Calculated properties

Hg2SiO4 (Fddd) | r2SCAN meta-GGA | compression modulus 74 GPa
LaBiOS2 (R-3m) | G0W0@r2SCAN (with r2SCAN's spin-orbit coupling added) | smallest direct bandgap in single-shot GW (G₀W₀) with spin–orbit effects 1.47 eV | calculated E_g,dir − E_g (G0W0+SOC) 0.00 eV
Cu2TiSi4O12 (C2/m) | r2SCAN+U+rVV10 | rigidity modulus 28 GPa | Young's modulus 72 GPa
Ag2Al4AsPS4 (Pmc21) | HSE06 hybrid DFT | calculated E_g^dir 2.60 eV
Ga6SbBr6Cl5 (C2) | rev-vdW-DF2 | total magnetic moment per atom 0.0 μB per atom
Ca2Sb (I4/mmm) | r2SCAN meta-GGA | E_f -1.1 eV atom⁻¹
La9Si6O26 (P3) | r2SCAN meta-GGA | E_f -3.5 eV atom⁻¹
ordered In0.25Ga1.75O3 (P-1) | r2SCANh | volume per atom 11 Å^3/atom
Zn20Ge2Si18AsN39 (P1) | r2SCAN meta-GGA | volume per atom 11 Å^3/atom
B1 ZrC | r2SCAN meta-GGA | volume per atom 13 Å^3/atom; vs measured: volume 12.98 Å³/atom (298 K, diffraction)
CoNi4Be5 (R-3m), slab: large | RPBE (remark: −0.91 eV on another face) | RPBE adsorption energy of N -1.24 eV
Mn2C (Pnnm) | r2SCAN meta-GGA | rigidity modulus 81 GPa | Young's modulus 205 GPa
NaCaMg4Cr4Si5O20(AsO4) (I-4c2) | r2SCANh | volume per atom 10 Å^3/atom
NaCa3SiS3 (P-42m), neutral V_S defect, S-rich | r2SCAN meta-GGA | energy of formation 5.1 eV
Mg16Sn8Ge8AsN31 (P1) | HSEsol | E_f -0.5 eV atom⁻¹
ordered Cs0.5Li0.5Sn (Fd-3m) | r2SCAN+rVV10 | compression modulus 15 GPa